First-principles data

We ran PBE on RbCl [Pm-3m] (+1.2% biaxial strain in the (110) plane) and found that its calculated smallest direct gap is 5.151 eV. When unstrained RbCl (NaCl type, Fm-3m) is measured, the band gap is 8.2 eV.

When YFeCu [Imma] (+2% biaxial strain in the (001) plane) is calculated with PBE, the net moment is 0.46 μB per atom.

When rhombohedral PbSnSi6 [R3m] is calculated with PW91 (remark: doubtful), the shear modulus (Hill average) is 39.41 GPa, the Young's modulus (Hill average) is 98.30 GPa, the elastic constant C11 is 126.3 GPa, the elastic constant C12 is 40.82 GPa, the elastic constant C13 is 30.90 GPa and the elastic constant C33 is 125.8 GPa.

When hexagonal ordered Mo0.75W0.25S2 [P-6m2] is calculated with optB88-vdW, the hole mass (harmonic mean over directions) is 0.798 m_e.

We ran PBE on cubic LiCs2SbI6 [Fm-3m] and found that its calculated band gap is 1.73 eV.

When AlGaNAs [R3m] is calculated with r²SCAN+D3(BJ), the calculated band gap is 0.00 eV.

When WMoSi4 [C2/m] (-3% biaxial strain in the (001) plane) is calculated with PBEsol, the density of states within about 0.2 eV of the Fermi level is 0.096 states/eV per atom, the energy relative to the unstrained cell is 43.01 meV/atom and the mean in-plane stress, positive in tension is -17.91 GPa.

We ran PBEsol on hexagonal BiMn2As [P-6m2] and found that its net moment is 1.45 μB per atom.

We ran PBE on rhombohedral Sn2NaAs2 [R-3m] and found that its density of states within about 0.2 eV of the Fermi level is 0.336 states/eV per atom.

When monoclinic V3WSi2Ge2 [Pm] is calculated with PBEsol, the energy of formation is -0.22 eV per atom.

We ran PET-OMat-S (machine-learned potential) on hexagonal Sn2CGe [P6_3mc] and found that its lowest optical phonon at the zone centre (negative if imaginary) is 35.56 cm⁻¹.

We ran LDA on Be2YNbSi2 [P-3m1] (+1% biaxial strain in the (0001) plane) and found that its density of states within about 0.2 eV of the Fermi level is 0.211 states/eV per atom.

When rhombohedral ordered AlP0.5As0.5 [R3m] (ε_biax = +2.4% in the (0001) plane, all other strains zero) is calculated with PBEsol, the lowest optical phonon at the zone centre (negative if imaginary) is 89.83 cm⁻¹ and the mean electronic relative permittivity is 9.111.

We ran PET-OMAD-S (machine-learned potential) on monoclinic ordered Sn0.5Ge0.5Si2N4 [Pm] and found that its volume is 11.7 Å³ per atom.

We ran SCAN on hexagonal In2SrP2 [P6_3/mmc] (+3% uniaxial strain parallel to [0001]) and found that its hole mass (harmonic mean over directions) is 0.155 m_e.

We ran SevenNet-0 (machine-learned potential) on Ga-I ((100) biaxial strain, ε = +0.5%) (remark: doubtful: it relaxed to a cell whose proportions differ from the given one's by over 8%) and found that its volume is 20.3 Å³ per atom. When unstrained Ga (Cmce) is measured, the volume is 19.59 Å³/atom (diffraction).